DFT results

Formula & Space group & experiment & Theory & Remark & Result \\
\hline
SbBiSe2Te & R3m & - & PBE+D3(BJ) & - & elastic stiffness constant C44 31.28 GPa; Hill-averaged Poisson ratio 0.240 \\
Ga2Al4SbAs5 & No. 156 & - & DFT (PBEsol) & doubtful & elastic stiffness constant C44 28.69 GPa; Hill-averaged Poisson ratio 0.311; empirically predicted hardness HV 4.281 GPa; isotropic aggregate VP 4.896 km/s; speed of sound (shear waves, polycrystal) 2.565 km/s; Debye temperature derived from elastic moduli 296.6 K \\
Hg2Zn3S4Se & No. 160 & - & PET-OMAD-S (machine-learned potential) & - & elastic stiffness constant C44 20.72 GPa; Hill-averaged Poisson ratio 0.337; isotropic aggregate VP 3.993 km/s; speed of sound (shear waves, polycrystal) 1.980 km/s; Debye temperature derived from elastic moduli 235.6 K \\
cubic Cs2AgBiBr6 & - & C44 10.1 GPa (single crystal, 293 K, Brillouin light scattering) & DFT (PBEsol) & - & elastic stiffness constant C44 7.28 GPa; Hill-averaged Poisson ratio 0.341; isotropic aggregate VP 2.806 km/s; speed of sound (shear waves, polycrystal) 1.380 km/s; Debye temperature derived from elastic moduli 141.0 K \\
CdGeO3 & No. 167 & CdGeO3 (garnet): longitudinal speed of sound 5.77 km/s (polycrystal, sample density 6.50 g/cm3); CdGeO3 (phase not stated): transverse speed of sound 2.44 km/s (polycrystal, complex structure, not garnet, bulk density 5.71 g/cm3) & MACE-MPA-0 (machine-learned potential) & - & elastic stiffness constant C44 61.47 GPa; Hill-averaged Poisson ratio 0.306; isotropic aggregate VP 6.267 km/s; speed of sound (shear waves, polycrystal) 3.313 km/s; Debye temperature derived from elastic moduli 499.4 K \\
ScGaO3 & No. 161 & - & MACE-MPA-0 (machine-learned potential) & - & elastic stiffness constant C44 70.53 GPa; Hill-averaged Poisson ratio 0.306; isotropic aggregate VP 7.383 km/s; speed of sound (shear waves, polycrystal) 3.904 km/s; Debye temperature derived from elastic moduli 585.0 K \\
Pd & Fm-3m & C44 71.7 GPa (at room temperature, on a single crystal), Poisson's ratio 0.39 (fcc, 298 K, annealed), longitudinal speed of sound 4540 m/s (fcc, 293 K), transverse speed of sound 1932 m/s (polycrystal, 293 K), Debye temperature 275 K (fcc, calorimetric, approximate) & DFT (PBE) & - & elastic stiffness constant C44 65.37 GPa; Hill-averaged Poisson ratio 0.381; isotropic aggregate VP 4.474 km/s; speed of sound (shear waves, polycrystal) 1.962 km/s; Debye temperature derived from elastic moduli 265.4 K \\
MgSnN2 & No. 156 & - & PET-MAD-S 1.6 (machine-learned potential) & - & elastic stiffness constant C44 55.44 GPa; Hill-averaged Poisson ratio 0.282; isotropic aggregate VP 6.466 km/s; speed of sound (shear waves, polycrystal) 3.563 km/s; Debye temperature derived from elastic moduli 489.4 K \\
ScInGa2O6 & No. 146 & - & MACE-MPA-0 (machine-learned potential) & - & elastic stiffness constant C44 68.78 GPa; Hill-averaged Poisson ratio 0.316; isotropic aggregate VP 6.891 km/s; speed of sound (shear waves, polycrystal) 3.576 km/s; Debye temperature derived from elastic moduli 531.6 K \\
wurtzite GaN & - & C44 105 GPa (298 K), Poisson's ratio 0.18 (single crystal, 298 K), Knoop hardness 10.8 GPa (wurtzite, 300 K), longitudinal speed of sound 7.8 km/s (from the single-crystal elastic constants), transverse speed of sound 4.44 km/s (from the single-crystal elastic constants), Debye temperature 600 K (wurtzite) & MACE-MPA-0 (machine-learned potential) & - & elastic stiffness constant C44 83.62 GPa; Hill-averaged Poisson ratio 0.230; empirically predicted hardness HV 15.41 GPa; isotropic aggregate VP 6.994 km/s; speed of sound (shear waves, polycrystal) 4.139 km/s; Debye temperature derived from elastic moduli 601.8 K \\
Ga3Al2Sb3As2 & No. 160 & - & MACE-MPA-0 (machine-learned potential) & - & elastic stiffness constant C44 23.27 GPa; Hill-averaged Poisson ratio 0.290; empirically predicted hardness HV 3.976 GPa; isotropic aggregate VP 4.330 km/s; speed of sound (shear waves, polycrystal) 2.356 km/s; Debye temperature derived from elastic moduli 260.1 K \\
ZnGeN2 & R3m & - & DFT (r2SCAN) & - & elastic stiffness constant C44 72.97 GPa; Hill-averaged Poisson ratio 0.283; isotropic aggregate VP 6.840 km/s; speed of sound (shear waves, polycrystal) 3.760 km/s; Debye temperature derived from elastic moduli 552.3 K \\
PtAgCu2 & No. 160 & - & EAM (force field) & - & elastic stiffness constant C44 32.51 GPa; Hill-averaged Poisson ratio 0.370; isotropic aggregate VP 3.891 km/s; speed of sound (shear waves, polycrystal) 1.766 km/s; Debye temperature derived from elastic moduli 246.8 K \\
L12 NbZn3 & No. 221 & - & DFT (PBEsol) & - & elastic stiffness constant C44 100.5 GPa; Hill-averaged Poisson ratio 0.257; isotropic aggregate VP 5.486 km/s; speed of sound (shear waves, polycrystal) 3.139 km/s; Debye temperature derived from elastic moduli 424.7 K \\
GaNb2AsS4 & No. 164 & - & PET-OMat-S (machine-learned potential) & - & elastic stiffness constant C44 0.88 GPa; Hill-averaged Poisson ratio 0.400 \\
SrHCl & P63/mmc & - & PET-OMAD-S (machine-learned potential) & - & elastic stiffness constant C44 29.31 GPa; Hill-averaged Poisson ratio 0.190; isotropic aggregate VP 4.852 km/s; speed of sound (shear waves, polycrystal) 3.003 km/s; Debye temperature derived from elastic moduli 368.3 K \\
CdHg2SeTe2 & No. 156 & - & PET-MAD-S 1.6 (machine-learned potential) & - & elastic stiffness constant C44 7.14 GPa; Hill-averaged Poisson ratio 0.380; isotropic aggregate VP 2.784 km/s; speed of sound (shear waves, polycrystal) 1.224 km/s; Debye temperature derived from elastic moduli 127.7 K \\
Pb & No. 225 & C44 14.4 GPa (fcc, single crystal, 298 K) & DFT (PBE) & - & elastic stiffness constant C44 17.16 GPa \\
AlBP2 & No. 187 & - & PBE+D3(BJ) & doubtful & elastic stiffness constant C44 7.87 GPa; Hill-averaged Poisson ratio 0.308 \\
HfGeZr2S8 & No. 111 & - & SevenNet-l3i5 (machine-learned potential) & - & elastic stiffness constant C44 16.07 GPa \\
HfZrWN3 & No. 156 & - & SevenNet-l3i5 (machine-learned potential) & - & elastic stiffness constant C44 90.87 GPa; Hill-averaged Poisson ratio 0.391; isotropic aggregate VP 5.753 km/s; speed of sound (shear waves, polycrystal) 2.438 km/s; Debye temperature derived from elastic moduli 363.9 K \\
Cu3Au-type Pt3Pb & - & - & DFT (PBEsol) & - & elastic stiffness constant C44 64.89 GPa; Hill-averaged Poisson ratio 0.382; isotropic aggregate VP 3.763 km/s; speed of sound (shear waves, polycrystal) 1.646 km/s; Debye temperature derived from elastic moduli 216.2 K \\
Ge2SnTiO6 & No. 123 & - & SevenNet-l3i5 (machine-learned potential) & - & elastic stiffness constant C44 56.88 GPa \\
RuFeSi4 & No. 166 & - & PET-OMat-S (machine-learned potential) & - & elastic stiffness constant C44 65.45 GPa \\
YIn2AlO6 & R3 & - & SevenNet-l3i5 (machine-learned potential) & - & elastic stiffness constant C44 65.57 GPa; Hill-averaged Poisson ratio 0.303; isotropic aggregate VP 6.301 km/s; speed of sound (shear waves, polycrystal) 3.347 km/s; Debye temperature derived from elastic moduli 483.7 K \\
Cu3In2ScO6 & No. 164 & - & MACE-MPA-0 (machine-learned potential) & - & elastic stiffness constant C44 15.75 GPa; Hill-averaged Poisson ratio 0.366; isotropic aggregate VP 5.409 km/s; speed of sound (shear waves, polycrystal) 2.485 km/s; Debye temperature derived from elastic moduli 346.4 K \\
Zr2Nb2MoC5 & No. 166 & - & PET-OMat-S (machine-learned potential) & - & elastic stiffness constant C44 183.8 GPa; Hill-averaged Poisson ratio 0.248; isotropic aggregate VP 7.977 km/s; speed of sound (shear waves, polycrystal) 4.615 km/s; Debye temperature derived from elastic moduli 669.5 K \\
B2 HfRu & - & - & DFT (PBEsol) & - & elastic stiffness constant C44 84.16 GPa; Hill-averaged Poisson ratio 0.291; isotropic aggregate VP 4.997 km/s; speed of sound (shear waves, polycrystal) 2.714 km/s; Debye temperature derived from elastic moduli 354.0 K \\
Cd4GeSiO8 & I-4 & - & SevenNet-0 (machine-learned potential) & - & elastic stiffness constant C44 32.79 GPa \\
Ag4CuNiSn2 & P-4m2 & - & PET-OMat-S (machine-learned potential) & - & elastic stiffness constant C44 31.39 GPa \\
In3ScO6 & No. 146 & - & SevenNet-l3i5 (machine-learned potential) & - & elastic stiffness constant C44 60.59 GPa; Hill-averaged Poisson ratio 0.326; isotropic aggregate VP 6.171 km/s; speed of sound (shear waves, polycrystal) 3.133 km/s; Debye temperature derived from elastic moduli 445.3 K \\
Rh4SnAs & No. 166 & - & PET-OMat-S (machine-learned potential) & - & elastic stiffness constant C44 62.09 GPa; Hill-averaged Poisson ratio 0.387; isotropic aggregate VP 4.737 km/s; speed of sound (shear waves, polycrystal) 2.036 km/s; Debye temperature derived from elastic moduli 265.3 K \\